Calculated properties

Task: estimate the HSE06+D3(BJ) result for 1T-SnSe2 (space group P-3m1, #164).
Answer: calculated bandgap energy 1.32 eV
When it is measured, the band gap is 1.0 eV.

Task: estimate the evGW0@r²SCAN result for wolframite-type NiMoO4 (space group P2/c, #13).
Answer: calculated bandgap energy 3.19 eV
Experiment gives NiMoO4 (P2/c) a band gap of 1.7 eV (polycrystal, 295 K, optical reflectance edge).

Q: What does HSE06 give for K2NaLaF6 (space group I4/m, #87) ((001) in-plane biaxial strain of +1.5%)?
A: The calculated bandgap energy is 8.14 eV.

Q: What does LDA give for Sb2S2Te (space group I4/mmm, #139)?
A: The calculated bandgap energy is 0.00 eV.